Formula; Symmetry; Case; Method; Remark; net magnetization [μB/atom]; measured
Mn-Au-Ga compound MnAu2Ga; Pmmm; -; HSE06; -; 0.0; -
cubic potassium manganese trichloride; -; (111) plane strained biaxially by -3%; PBEsol+U; -; 0.0; -
Fe-Co compound Fe2Co; P-3m1; (0001) plane strained biaxially by +1.2%; PBEsol+SOC; -; 2.3; -
cadmium manganese selenide CdMnSe2; R3m; -; rSCAN; not the ground state; 1.2; -
PuB2C; R-3m; -; HSE06; -; 1.2; -
FePtCu2; I-4m2; -; TASK; -; 0.9; -
Cs2RhCl2Br4; I4/mmm; -; PBEsol+SOC; -; 0.1; -
holmium thallium selenide HoTlSe2; R-3m; -; HISS; -; 1.0; -
Co-Ni compound CoNi3; P-6m2; (0001) plane strained biaxially by +1.5%; LDA; -; 0.9; unstrained CoNi3 (alloy, Fm-3m): saturation moment per atom = 0.9625 μB (magnetic induction)
Mn-Ir compound Mn2Ir; Fd-3m; -; optB88-vdW; -; 0.6; -
chromium bismuth oxide CrBiO3; Pm-3m; -; LAK; -; 0.0; CrBiO3 (C2/c): saturation moment per atom = 0.01 μB (in a saturating field, approximate weak net moment of antiferromagnet, below 120 K)
vanadium gallium oxide VGaO3; R3c; -; HSE06; -; 0.4; -
uranium rhodium germanide URh2Ge2; I4/mmm; uniaxial strain ε = +0.8% along [100]; OFR2; -; 0.0; -
Heusler MnCo2Si; Fm-3m; +2% biaxial strain in the (111) plane; PBEsol; -; 1.2; unstrained MnCo2Si (full-Heusler, Fm-3m): saturation moment per atom = 1.27 μB (bulk)
Mn4Ru8SbAs3; Pm-3m; uniaxial strain ε = -2.25% along [001]; AM05; -; 1.0; -
Heusler FeCo2Ga; -; under an applied pressure of 3 GPa; r2SCAN; -; 1.3; FeCo2Ga (Fm-3m) at ambient pressure: saturation moment per atom = 1.26 μB
cobalt ruthenium silicide Co2RuSi2; R3m; with the lattice vectors of Co2NiSi2; LDA; -; 0.1; -
NpBr3 (neptunium(III) bromide); P6_3/m; +2.4% biaxial (0001) strain at constant perpendicular cell length; PBEsol; -; 1.0; -
CrAs2 (chromium diarsenide); Pa-3; -; PBEsol; -; 0.9; -
RbVS2O8; C2/m; -; HSE06; -; 0.2; -
NaMnO2; P-1; on the lattice of AgMnO2; LDA+U; -; 0.0; -
WCrSi4C6; P3m1; +2.4% biaxial (0001) strain at constant perpendicular cell length; HSE06; -; 0.2; -
chromium manganese selenide CrMnSe4; C2/m; -; HSE06; -; 0.9; -
L12 TiCo3; Pm-3m; -; LDA; -; 0.0; -
Ti2SiCrC4; P3m1; with the lattice vectors of Ti2SiMoC4; HSE06; -; 0.2; -
nickel molybdenum oxide Ni2Mo3O8; P6_3mc; uniaxial strain ε = -1% along [0001]; r2SCAN; doubtful: a label or description may not fit the structure that was computed; 0.3; -
ZrCrSi4C6; Pmm2; [001] axis strained by -3%, remaining dimensions unchanged; r2SCAN; -; 0.2; -
iron zinc silicide Fe6ZnSi; R-3m; -; PBEsol; -; 1.4; -
Mn-Fe-Rh compound Mn5Fe4Rh; P4/mmm; -; PBEsol+SOC; -; 1.6; -
zinc copper oxide Zn7CuO8; P4/mmm; (110) plane strained biaxially by +2%; r2SCAN; -; 0.1; -
Fe3Pt2; I4/mmm; -; WC; -; 1.7; -
rubidium nickel lead oxide Rb2NiPbO4; P2/m; -; BEEF-vdW; -; 0.2; -